DFT results

filled skutterudite LaRu4Sb12, ε = +1.5% along [001], all other strain components zero | PET-OMAD-S (machine-learned potential) | strain-induced change in total energy 2.858 meV per atom | uniaxial stress (tension positive) 2.563 GPa
In5AlP3Sb3 [Amm2, no. 38], uniaxial strain ∥ [010]: +1.6% | r2SCAN meta-GGA | calculated electronic band gap 0.00 eV
Hf4NbWN6 [Amm2, no. 38] | rMS-RPBEl | calculated electronic band gap 0.00 eV
C6H2F4O2 [P2_1/c, no. 14] | HSE06+D3(BJ) | electron band mass 0.61 m_0
MgGa2HfN4 [P2/m] | r2SCAN meta-GGA | mass density 8.093 g/cm3 | ⟨d_NN⟩ 2.111 Å | unit-cell parameter a 5.225 Å | unit-cell parameter b 3.120 Å | c 5.276 Å | conventional unit cell angle β 108.2 degrees
Lu3In3Se2S4 [P1, no. 1] | SOGGA | mean atomic volume 24.1 Å^3/atom
CdSiSbAs [I2_12_12_1, no. 24] | PET-MAD-S 1.6 (machine-learned potential) | mean atomic volume 27.1 Å^3/atom
Hf4FeCuP2 [Pm, no. 6], uniaxial strain ∥ [001]: +1% | PBEsol+DMFT | largest long-lived d-shell local moment in the paramagnetic state 0.362 μ_B | largest instantaneous d-shell magnetic moment 1.769 μ_B | quasi-particle mass in units of the bare band mass 1.174
cyclododecasulfur (S), under 3 GPa | r2SCAN+D3(BJ) | orientationally averaged effective hole mass (harmonic average) 1.144 m_0
PdCu6Al7 [P2/m, no. 10] | DFT (PBEsol) | calculated electronic band gap 0.00 eV
ordered MgS0.25Se0.75 [Amm2, no. 38], (001) in-plane biaxial strain of +1.2% | vdW-DF-cx | electron band mass 0.21 m_0
Fe6InGe [P4/mmm, no. 123] | MACE-MPA-0 (machine-learned potential) | incompressibility 157 GPa
Ni2AgSn [Ama2, no. 40], under 4 GPa | MS0 | calculated electronic band gap 0.00 eV
Sn2Pb2HgTe5 [Cm, no. 8] | HSE06 hybrid DFT | calculated electronic band gap 0.00 eV
BaCu2Se2 [Pnma], +1.2% biaxial strain in the (001) plane | HSE06 hybrid DFT | calculated smallest direct gap 1.721 eV; vs experiment: BaCu2Se2 (Pnma): optical gap = 1.8 eV (roughly, at room temperature, by optical transmission and diffuse reflectance, on a polycrystal)
MoZr2N [Immm, no. 71] | rMS-RPBEl (remark: doubtful: it includes the strain energy of another functional's geometry) | formation enthalpy -0.59 eV atom⁻¹
CoNi5 [P4/mmm] | MEAM (force field) | mean atomic volume 10.9 Å^3/atom
CsGeSbBr6 [P312, no. 149] | DFT (PBEsol) (remark: doubtful) | orientationally averaged effective hole mass (harmonic average) 4.752 m_0
NaCaHfNbO6 [F-43m, no. 216] | SevenNet-0 (machine-learned potential) | formation enthalpy -2.87 eV atom⁻¹
Fr8HfZrTe8 [Amm2, no. 38] | DFT (PBEsol) | calculated smallest direct gap 2.100 eV
Ni2SiSe4 [Fd-3m] | r2SCAN meta-GGA | density of electronic states g(E) within roughly 0.4 eV on either side of the Fermi level 0.635 states/eV per atom | Voigt–Reuss–Hill shear modulus 23.43 GPa | E_Hill 64.67 GPa | second-order elastic constant C11 100.9 GPa | second-order elastic constant C12 84.10 GPa | second-order elastic constant C44 45.13 GPa
BaSrSe2O8 [P-3m1] | r2SCAN meta-GGA | formation enthalpy -1.83 eV atom⁻¹
Ta2CrOs [P4/mmm, no. 123] | WC | density of electronic states g(E) within roughly 0.2 eV on either side of the Fermi level 0.385 states/eV per atom | mean magnitude of the group velocity on the Fermi surface 3.787 10⁵ m/s
chalcopyrite CuAlS2, +1% biaxial strain in (001), no Poisson relaxation | HSE06 hybrid DFT | calculated electronic band gap 3.10 eV; vs experiment: unstrained CuAlS2 (chalcopyrite, I-42d): band gap = 3.5 eV (298 K)